First-principles data

ordered Mg0.8Cd0.2Te (Cm) by HSE06+D3 -> computed direct band gap 3.07 eV, computed band gap with SOC 2.79 eV, crystal density 4.36 g/cm³, formation energy ΔEcp relative to the most competing phases 56 meV per atom
Ge3Te2O12(101) (P21/c) by r2SCAN meta-GGA -> γ_surf 1.2 J m⁻²
MoN (Pm-3m) by DFT (PBEsol) -> atomic volume 11 A^3/atom [measured: MoN (P63mc): volume = 10.01 Å³/atom (diffraction)]
Zr2TiN4 (Pnma) by HSE06 hybrid DFT -> atomic volume 11 A^3/atom
Si5O4Se6 (I-4) by r2SCAN meta-GGA -> net magnetization 0.0 Bohr magnetons per atom
BeGaAlGeN4 (Pc) by DD-RSH-CAM with spin-orbit coupling -> computed Eg 5.4 eV
CoGe3 (Cmmm) by r2SCAN meta-GGA -> heat of formation 0.2 eV atom⁻¹
ScMo2N4(100) (Pnnm) by r2SCAN meta-GGA -> work function Φ 1.5 eV